Calculations on Sc3LuO6 (space group R3, rhombohedral) with r²SCAN+rVV10 yield an atomic volume of 12.0 Å^3/atom.

Calculations on B2 iron monosilicide with LDA (remark: without LO-TO splitting) yield a top zone-centre optical mode of 332 1/cm. When FeSi (cubic B20, P213) is measured, the highest zone-centre phonon is 454 cm⁻¹ (single crystal, 4 K, far-infrared reflectivity).

Calculations on ZnAgBaAs2 (space group I-4m2, tetragonal) with rSCAN yield an atomic volume of 23.4 Å^3/atom.

Calculations on MoK2OF5 (space group I4mm, tetragonal) with HSE06 yield a theoretical energy band gap of 3.32 eV.